DFT results

Ba3Ag2 in R-3, No. 148, +2% uniaxial strain parallel to [11-20] by PW91 -> calculated E_gap 0.00 eV
Cd4S2SeTe in P3m1, No. 156, ordered, space group P3m1, 10% unlike pairs by r²SCAN+D3(BJ) (remark: doubtful: it includes the strain energy of another functional's geometry) -> formation energy from the elements -0.69 eV/atom
Ca2TiSnO6 in I4/m, No. 87 by SCAN (remark: doubtful) -> hole effective mass (harmonic mean over directions) 2.241 m_e
rhombohedral elemental antimony by PBE -> volume 31.7 Å3/atom [experimental value: volume 29.99 Å³/atom (78 K, diffraction)]
Sr2WO4 in I4/mmm, No. 139 by LAK -> D(E) averaged from about 0.2 eV below to about 0.2 eV above E_F 0.297 states/eV per atom
TiPdZn2 in P4/mmm, No. 123, +1.6% biaxial strain in (100), no Poisson relaxation by PBEsol -> mean nearest-neighbor separation 2.652 angstrom, smallest first-neighbour distance of palladium 2.616 angstrom, longest center-to-vertex distance in the Pd coordination polyhedron 2.616 angstrom
GaAlB2N4 in P1, No. 1, ordered, space group P1, 54% unlike pairs by PW91 -> formation energy from the elements -1.02 eV/atom
SnGeSTe in R3m, No. 160 by CHGNet 0.3.0 (machine-learned potential) -> minimum optical phonon frequency ω_min at the Γ point (imaginary modes negative) -38.36 1/cm